[MACE-MPA-0 (machine-learned potential)] FeO6Sr2Ta (space group P21/c) (remark: not the ground state): volume per atom = 13.0 Å³ per atom; vs measured: volume 12.57 Å³/atom (diffraction)
[GGA-PBEsol] SbTi3 (space group I4/mcm), (101) surface plane, 4.6 Å thin film: γ_surf = 1.54 J/m^2